crystal, space group, case, theory, remark, result, measured
lanthanum scandium oxide, #12, -, DFT-PBE, doubtful: it includes the strain energy of another functional's geometry, E_form -3.33 eV atom⁻¹, -
hcp zirconium, -, "neutral Zr_i defect, 36-atom cell, from the pure elements", LAK, doubtful: it includes the strain energy of another functional's geometry, defect formation energy 4.78 eV, -
TiVSi4, P2/c, "(001) surface, 8.1 Å film", revPBE, -, mean density of states in a window of roughly ±0.2 eV centred on EF 0.625 states/eV per atom, -
CdBe3S3Se, #156, "neutral v_S defect (site 3 of 3), 32-atom cell", DFT (r2SCAN), -, mean outward relaxation of the nearest neighbours around the defect 0.021 angstrom; maximum change in position of a host atom 0.222 angstrom, -
Y2Sc2AlN5, #160, "Ba_Y defect (site 1 of 2), 1 in 6", DFT-PBE, -, calculated largest energy gap near the Fermi level 0.629 eV; calculated HOMO-LUMO gap 0.000 eV, -
Ta2W, #123, "neutral v_W defect, 24-atom cell", DFT (r2SCAN), -, mean outward relaxation of the nearest neighbours around the defect -0.028 angstrom; maximum change in position of a host atom 0.044 angstrom, -
Mg2CdZn3O6, #6, -, DFT-PBE, -, density 5.916 g cm⁻³; nearest-neighbor distance averaged over all atoms 2.146 angstrom; lattice constant a 5.383 angstrom; lattice constant b 3.098 angstrom; unit-cell parameter c 7.629 angstrom; conventional-cell β 90.11 degrees, -
RbFe2As2, #139, "(101) face, 3.6 Å film", DFT-PBEsol, -, magnetic moment 0.87 μ_B/atom, -
Te5Se, #5, "(100) face, 17.6 Å film", DFT (LDA), -, E_vac − E_CBM 4.75 eV, -
ordered AlP0.5As0.5, #160, -, PBE+D3(BJ), -, hole effective mass mh* harmonically averaged over directions 0.275 mₑ, -
α-CTa2, P-3m1, "(11-20) surface, 6.2 Å film", DFT-PBEsol, -, nearest-neighbor distance averaged over all atoms 2.114 angstrom; extent of the slab's atomic coordinates along the surface normal 4.571 angstrom; shortest interatomic distance d_min 2.089 angstrom, -
cadmium zirconate, #161, -, DFT-PBEsol, -, E_form -2.52 eV atom⁻¹, -
Na2CO3, C2/m, -, DFT (r2SCAN), -, E_form -1.89 eV atom⁻¹, "formation enthalpy = -1130.7 kJ/mol, or -1.9531 eV/atom (298.15 K)"
In2S2Se, #5, "(100) face, 14.8 Å film", r2SCAN+D3(BJ), -, E_vac − E_VBM 6.20 eV, -
RuCo5Ni, #8, "(010) face, 5.1 Å film", DFT-PBE, -, mean density of states in a window of roughly ±0.2 eV centred on EF 1.425 states/eV per atom; spin polarization near the Fermi level -36.87 %; maximum local spin moment 1.924 Bohr magnetons, -
TiSiO4, Cmmm, "(010) surface, 12.7 Å film", DFT-PBE, -, E_vac − E_CBM 6.52 eV, -
plumbous oxide, #31, "freestanding sheet, 4 layers", HSE06@PBE, -, calculated direct band gap 2.758 eV, "bulk PbO (P4/nmm): smallest direct gap = 2.84 eV (300 K, optical absorption)"
Pb6S3SeTe2, #10, "(110) face, 7.6 Å film", PBE0@PBE, -, E_vac − E_CBM 3.75 eV, -
Mg2H2O3, #164, -, PBE+D3(BJ), -, lattice constant a 3.060 angstrom; unit-cell parameter c 7.253 angstrom; density 2.785 g cm⁻³; nearest-neighbor distance averaged over all atoms 1.448 angstrom; avg. interlayer spacing 7.253 angstrom, -
elemental antimony, -, "thin (0001)-oriented layer, about 15 Å thick", DFT-PBEsol, -, calculated band gap 0.00 eV, -
Pb3Zr2TiO9, P3m1, -, MACE-MPA-0+D3(BJ) (machine-learned potential), -, E_form -2.59 eV atom⁻¹, -
Mg2Cd, #63, -, DFT (r2SCAN), doubtful, mean density of states in a window of roughly ±0.4 eV centred on EF 0.270 states/eV per atom, -
Ta2VC3, -, "thin (001)-oriented layer, about 14 Å thick ({110} on the underlying cubic axes), with Mo for the outermost Ta", optB88-vdW, -, mean density of states in a window of roughly ±0.2 eV centred on EF 0.509 states/eV per atom, -
CdI2-type hafnium(IV) sulfide, -, "freestanding sheet, 4 layers", hybrid DFT (HSE06), -, calculated band gap 1.86 eV, bulk HfS2 (P-3m1): band gap = 1.96 eV
delafossite LaCuO2, #166, "(11-20) face, 9.5 Å film", DFT-PBEsol, -, E_vac − E_VBM 3.46 eV, -
Nb3W3C5, #8, "B_C defect (site 1 of 3), 6.67% B", revPBE, -, mean density of states in a window of roughly ±0.4 eV centred on EF 0.416 states/eV per atom, -
ordered YSc1.5In0.5N3, #6, "neutral v_Sc defect (site 3 of 3), 36-atom cell, from the pure elements", MACE-MPA-0 (machine-learned potential), -, defect formation energy 7.60 eV, -
CdHg5S5Se, P3m1, -, DFT-PBEsol, -, arithmetic mean of the Voigt and Reuss shear moduli 15.44 GPa; aggregate Young's modulus Y (VRH) 42.56 GPa; C11 80.33 GPa; C12 51.36 GPa; C13 42.35 GPa, -
NaBiSSe, #31, "(100) face, 4.2 Å film", PBE0@PBE, -, calculated direct band gap 2.859 eV, -
WSSe, #187, "neutral S_W defect (next to 6 S), 24-atom cell, from the pure elements", PET-OMat-S (machine-learned potential), doubtful: it includes the strain energy of another functional's geometry, defect formation energy 5.49 eV, -
TeSe5, #1, -, DFT-PBE, doubtful: it relaxed to a cell whose proportions differ from the given one's by over 8%, E_form 0.00 eV atom⁻¹, -
ZrGa3, I4/mmm, "(100) surface, 3.9 Å film", DFT-PBE, -, mean density of states in a window of roughly ±0.2 eV centred on EF 0.719 states/eV per atom, -